anti-Ruddlesden–Popper As₂Ca₄O by QSGW with the vertex -> band gap by QSGW with the vertex 2.76 eV, least direct gap by QSGW with the vertex 2.99 eV
Ba₂S₂Se₂Zr (I4/mmm) by QSGW with the vertex -> band gap by QSGW with the vertex 1.63 eV, least direct gap by QSGW with the vertex 1.71 eV
HfSSe (P3̄m1) by QSGW with the vertex -> band gap by QSGW with the vertex 1.45 eV, least direct gap by QSGW with the vertex 2.31 eV
In2Si2O7 (C2/m) by QSGW with the vertex -> band gap by QSGW with the vertex 6.72 eV, least direct gap by QSGW with the vertex 6.84 eV
Pb2InTe2I (Cmcm) by QSGW with the vertex -> band gap by QSGW with the vertex 0.80 eV, least direct gap by QSGW with the vertex 0.90 eV
BiLiSe₂ (R3̄m) by QSGW with the vertex -> band gap by QSGW with the vertex 1.65 eV, least direct gap by QSGW with the vertex 1.65 eV
TlGa2AlAs4 (I-4) by QSGW with the vertex -> band gap by QSGW with the vertex 1.05 eV, least direct gap by QSGW with the vertex 1.05 eV
As₄S₃ (R3m) by QSGW with the vertex -> band gap by QSGW with the vertex 3.22 eV, least direct gap by QSGW with the vertex 3.64 eV
gamma-InSe (R3m) by QSGW with the vertex -> band gap by QSGW with the vertex 1.49 eV, least direct gap by QSGW with the vertex 1.49 eV [observed: band gap = 1.26 eV (300 K, Photoluminescence), smallest direct gap = 1.35 eV (rhombohedral)]
AsCdSeY (P3m1) by QSGW with the vertex -> band gap by QSGW with the vertex 2.06 eV, least direct gap by QSGW with the vertex 2.43 eV
Mg2P2Se6 (R-3) by QSGW with the vertex -> band gap by QSGW with the vertex 3.88 eV, least direct gap by QSGW with the vertex 3.88 eV
eulytite (Bi₄O₁₂Si₃) by QSGW with the vertex -> band gap by QSGW with the vertex 6.91 eV, least direct gap by QSGW with the vertex 7.00 eV [observed: optical gap = 4.35 eV (single crystal, transmission cut-off wavelength)]